DFT results

1. SrB2C2 [No. 140]: PBEsol computed bandgap energy 0.29 eV
2. strontium aluminum tantalate [No. 148]: DD-r2SCANH computed bandgap energy 6.30 eV
3. magnesium metavanadate [No. 12], -1.6% biaxial strain in the (010) plane: r2SCANh computed bandgap energy 4.01 eV
4. CsCuF5 [No. 71]: HISS computed bandgap energy 0.00 eV
5. TiMoGe2Si2 [C2]: HSEsol computed bandgap energy 0.00 eV
6. Rb2NbSeBr3Cl2 [No. 42]: HSE06 computed bandgap energy 2.26 eV
7. Sr3GeO5 [No. 215], at 15 GPa: HSE06 computed bandgap energy 4.17 eV
8. CdZn2Se3 [Imm2], at 1 GPa: r2SCAN computed bandgap energy 1.51 eV
9. MgCdZn2S4 [R3m], -3.6% uniaxial strain along [11-20], other dimensions held: mBJ computed bandgap energy 3.10 eV
10. Ti2HfZn [No. 139], on the lattice of Ti2NbZn: LDA computed bandgap energy 0.00 eV
11. η-AuSn4 [No. 68], +1.6% uniaxial strain along [100]: rVV10 computed bandgap energy 0.00 eV
12. AlGa2P2Sb [No. 8], +1% biaxial strain in the (100) plane: TPSSh computed bandgap energy 1.41 eV
13. LiSbO2 [No. 15]: DD-r2SCANH computed bandgap energy 4.35 eV
14. Au5Sn [R32], +1.5% uniaxial strain along [0001]: r2SCAN computed bandgap energy 0.00 eV [lab value: unstrained Au5Sn (R32): band gap 0 eV (a metal, no gap)]
15. Ga3Al2As4Sb [No. 44]: PBEsol computed bandgap energy 0.51 eV
16. Pb2ClF5 [No. 107]: HSE06 computed bandgap energy 3.33 eV
17. SrGeSe2 [No. 8]: HSE06 computed bandgap energy 1.79 eV
18. rutile tin(IV) oxide [No. 136]: r2SCAN-L computed bandgap energy 1.23 eV [lab value: band gap 3.54 eV (tetragonal, 300 K)]
19. In3Ga2N4As [No. 160], +2.25% uniaxial strain along [0001]: PBEsol computed bandgap energy 0.00 eV
20. rock-salt hafnium(III) nitride [No. 225]: AM05 computed bandgap energy 0.00 eV [lab value: band gap 0 eV (a metal, no gap)]
21. TaWSe3S [No. 6], +1.5% biaxial strain in the (001) plane, other dimensions held: HSE06+D3(BJ) computed bandgap energy 0.00 eV
22. CaCu2SiSe4 [No. 121], on the lattice of CaCu2SiS4: HSE06 computed bandgap energy 2.30 eV
23. La2GdAl3Te6 [No. 1]: HSE06 computed bandgap energy 0.52 eV
24. SnAuAgIn [No. 119]: HISS computed bandgap energy 0.00 eV
25. Ta2MoN3 [No. 155], +2% uniaxial strain along [0001]: HSE06 computed bandgap energy 0.00 eV
26. AgCdIrH6 [No. 216], on the lattice of NaCdIrH6: DSH computed bandgap energy 4.19 eV
27. B2Al3As5 [I-4m2]: HSE06 computed bandgap energy 1.25 eV
28. tetradymite-type Sb2SeTe2 [No. 166], +4.5% shear strain between [1-100] and [0001]: HSE06+D3(BJ) (remark: doubtful: the gap is so narrow that the bands may be crossed or inverted) computed bandgap energy 0.04 eV [lab value: unstrained Sb2SeTe2 (R-3m): band gap 0.34 eV (296 K, optical transmission)]
29. LiBeZrAu [F-43m]: evGW0@PBEsol computed bandgap energy 1.16 eV
30. CaFeCoSi2 [I-4m2]: HSEsol computed bandgap energy 0.00 eV
31. chromium diarsenide [No. 12], +1.5% uniaxial strain along [001]: HSEsol computed bandgap energy 0.00 eV
32. PtAgGa6 [No. 187]: HSE12s+SOC computed bandgap energy 0.00 eV